| Crystal | Space group | System | experimental value | Method | Result |
|---|---|---|---|---|---|
| In3TaTe4 | I-43m | (100) surface | - | r²SCAN | surface energy σ 0.1 J/m2 |
| NaLi4Mg4Zn5BeAl5Te20 | P1 | - | - | r²SCAN | bulk elastic modulus 37 GPa |
| VRu4Ge3 | Im-3m | - | - | r²SCAN | ρ 10.38 g/cc; energy above the convex hull of competing phases 65 meV per atom; atomisation energy per atom 5.47 eV atom⁻¹; N(EF) 0.51 per eV per atom |
| SrIn₁₄TcO₂₄ | P1̄, triclinic | - | - | r²SCAN | formation energy from the elements -1.9 eV atom⁻¹ |
| MgCo3B2 | P6/mmm | (11-21) surface, no spin | - | r²SCAN | surface energy σ 2.6 J/m2 |
| MgHgIn4Se8 | R3m | - | - | r2SCAN+rVV10 | cell volume per atom 26 Å^3/atom |
| Y₄CoAu₃Pb₄ | P4̄3m, cubic | - | - | GGA-PBEsol | formation energy from the elements -0.6 eV atom⁻¹ |
| PdBi₃ | R3̄m, rhombohedral | ISPIN = 1 | - | r²SCAN | ρ 10.42 g/cc; atomisation energy per atom 2.85 eV atom⁻¹; N(EF) 0.344 per eV per atom |
| Ca₄ScGaAl₂O₁₀ | P2₁/c, monoclinic | - | - | GGA-PBEsol | cell volume per atom 12 Å^3/atom |
| TiB₂ | I4₁/amd, tetragonal | - | TiB2 (P6/mmm): shear modulus 230 GPa (300 K); TiB2 (hexagonal, P6/mmm): Young's modulus 530 GPa | GGA-PBEsol | modulus of rigidity 278 GPa; elastic modulus (E) 622 GPa |
| Sc₂IF₅ | P4/mmm, tetragonal | - | - | r²SCAN | cell volume per atom 20 Å^3/atom |
| (010)-oriented Ba₅NiPd₃Zn surface | Cmc2₁, orthorhombic | ISPIN = 1 | - | r²SCAN | surface energy σ 0.2 J/m2 |
| Mg₂₆ZnS₂₇ | F4̄3m, cubic | - | - | r²SCAN | DOS effective mass of electrons mde 0.28 m_0; hole density-of-states effective mass 6.00 m_0; smallest vertical gap to the next band up among states near the conduction band edge 0.66 eV; effective electron mass mn* in the direction of lowest mass 0.28 m_0; electron effective mass in the heaviest direction 0.28 m_0; energy of the lowest opposite-spin conduction state above the conduction band minimum 0.00 eV |
| Pa₂CuAu₃ | P6/mmm, hexagonal | neutral Cu-site vacancy (V_Cu) | - | r²SCAN | change in total cell magnetization due to one vacancy 0.08 Bohr magnetons |
| Co₂GeAs | Pmn2₁, orthorhombic | - | - | r²SCAN | modulus of rigidity 104 GPa; elastic modulus (E) 261 GPa |
| LuSiBO5 | P21/c | - | - | r²SCAN | modulus of rigidity 87 GPa; elastic modulus (E) 218 GPa |
| fluorite-type CoSi2 | Fm-3m | - | volume 12.87 Å³/atom (diffraction) | r²SCAN | cell volume per atom 12 Å^3/atom |
| TlCu₄Mg₈Al₃Se₁₆ | P4̄m2, tetragonal | - | - | r2SCANh | formation energy from the elements -1.1 eV atom⁻¹ |
| K₂Ag(HF₂)I₂ | C222₁, orthorhombic | H-site vacancy (V_H) | - | r2SCAN+rVV10, against HSE06's band edges | acceptor energy level EA measured from the top of the valence band 0.31 eV; depth of the defect's deepest level from the nearer band edge 0.31 eV |
| Zn₂ScTi₂TaO₁₀ | P2₁/c, monoclinic | - | - | r²SCAN | net magnetic moment μ 0.0 Bohr magnetons per atom |
| CdAs₂O₆ | P3̄1m, trigonal | - | - | r2SCAN+rVV10 | ρ 6.03 g/cc; atomisation energy per atom 4.20 eV atom⁻¹ |
| (013)-oriented ZrMnGe surface | Pnma, orthorhombic | - | - | r²SCAN | vacuum work function 3.9 eV |
| CuPdO₂ | Pmna, orthorhombic | - | - | r²SCAN | modulus of rigidity 41 GPa; elastic modulus (E) 115 GPa |
| CaGd₂Mg₂Si₃O₁₂ | I4₁/acd, tetragonal | - | - | r2SCAN+U, at the ground state's structure | estimated energy separation from the Ce³⁺ 5d state to the conduction band minimum 0.43 eV |